Computed values

Compound & Space group & observed & Method & Theoretical energy gap [eV] \\
\hline
double perovskite WMgCa$_2$O$_6$ & - & - & an optimally tuned hybrid with spin-orbit coupling & 5.57 \\
smithsonite (ZnCO$_3$) & - & - & hybrid DFT (HSE06) & 5.86 \\
monoclinic Al$_{10}$Si$_2$O$_{19}$ & #6 & - & DD-r2SCANH & 8.15 \\
rhombohedral PtSr$_4$O$_6$ & #167 & - & r2SCAN+rVV10 & 2.66 \\
tetragonal InHg$_2$CuSe$_4$ & #121 & - & hybrid DFT (HSE06) & 0.25 \\
monoclinic Sr$_6$Si$_2$O & #14 & - & DFT (r2SCAN) & 0.39 \\
cubic HfCa$_{48}$Ge$_7$O$_{64}$ & #225 & - & hybrid DFT (HSE06) & 4.54 \\
rhombohedral SnCaF$_6$ & #148 & - & hybrid DFT (HSE06) & 8.10 \\
orthorhombic Y$_2$CaS$_4$ & #62 & - & DD-RSH-CAM with spin-orbit coupling & 3.20 \\
K2PbCl4 & Pbam & - & G0W0 with spin-orbit coupling & 5.29 \\
orthorhombic Mo$_7$TeF$_{48}$ & #71 & - & HSE06+D3 & 6.14 \\
SrCrO4 & I41/a & SrCrO4 (monazite-type, P21/c): band gap = 2.45 eV (optical absorption) & DFT (r2SCAN) & 2.71 \\